First-principles data

rhombohedral lanthanum aluminate was studied in HSE06, where its calculated band gap equals 5.31 eV. Measurements on it find a band gap of 5.6 eV (single crystal, optical measurement).

SrTeF6 (space group #14) was studied in r2SCAN, where its calculated band gap equals 5.99 eV.